DFT results

tetragonal strontium aluminum niobate (P4/mmm) was studied in DFT (PBEsol) (remark: without LO-TO splitting), where its highest zone-center phonon equals 757 cm⁻¹.
2H-silver (-3% biaxial strain in the (0001) plane, other dimensions held) was studied in r2SCAN meta-GGA, where its mean Fermi velocity equals 13.91 10⁵ m/s and its mean in-plane stress, positive in tension equals -8.772 GPa.
Within SevenNet-l3i5 (machine-learned potential), tetragonal Al2GaSbAs2 (I-4m2) (remark: without LO-TO splitting) is found to have a highest zone-center phonon of 351 cm⁻¹.
orthorhombic InCu3Sr2O7 (Pmmm) (+2% uniaxial strain along [001]) was studied in DFT (PBEsol), where its calculated band gap equals 0.0 eV.
Within RPBE, trigonal Ca6O4SeS (P-3m1) is found to have an electron effective mass of 0.49 electron masses.
Within DFT (PBE), monoclinic PtSnS4 (P2/m) is found to have an electron effective mass of 0.48 electron masses.
tetragonal Rh2ThSi2 (I4/mmm) (-1.2% biaxial strain in the (100) plane) was studied in DFT (PBEsol), where its density of states within about 0.2 eV of the Fermi level equals 0.514 states/eV per atom, its energy relative to the unstrained cell equals 4.610 meV/atom and its mean in-plane stress, positive in tension equals -3.731 GPa.
rhombohedral Pb2SSe (R-3m) was studied in HSE06 hybrid DFT, where its calculated band gap equals 0.9 eV. When PbS0.5Se0.5 (alloy, Fm-3m) is measured, the band gap is 0.33 eV (300 K).
tetragonal TaGe (I-4m2) was studied in PBE+SOC, where its density of states within about 0.2 eV of the Fermi level equals 0.611 states/eV per atom.
orthorhombic TiGeSi (F222) (-0.5% biaxial strain in the (001) plane) was studied in DFT (PBEsol), where its calculated band gap equals 0.0 eV.
Within revTPSS, rutile tantalum dioxide (P4_2/mnm) (remark: doubtful: it includes the strain energy of another functional's geometry) is found to have a formation energy of -2.5 eV per atom.
Within MACE-MPA-0 (machine-learned potential), orthorhombic TiZrO2S2 (Cmmm) (remark: without LO-TO splitting) is found to have a highest zone-center phonon of 578 cm⁻¹.
Within PBE+D3(BJ), monoclinic Bi2TlRbO4 (C2) (-1% uniaxial strain along [100]) is found to have a hole mass (harmonic mean over directions) of 2.058 m_e.
orthorhombic Nb6SiC2N3 (Amm2) was studied in r2SCAN meta-GGA, where its lattice constant a equals 5.980 Å, its lattice constant b equals 2.984 Å, its lattice constant c equals 16.29 Å, its density equals 7.443 g/cm³, its mean distance to the nearest neighbour equals 2.262 Å and its shortest distance from C to its first shell of neighbours equals 2.219 Å.
trigonal W2Ta2Se7Te (P3m1) was studied in DFT-LDA (remark: doubtful: it includes the strain energy of another functional's geometry), where its formation energy equals -0.6 eV per atom.
Within MACE-MPA-0 (machine-learned potential), orthorhombic PtFe3B4 (Imm2) (remark: doubtful: it relaxed to a cell whose proportions differ from the given one's by over 8%) is found to have a lowest optical phonon at the zone centre (negative if imaginary) of 59.98 cm⁻¹.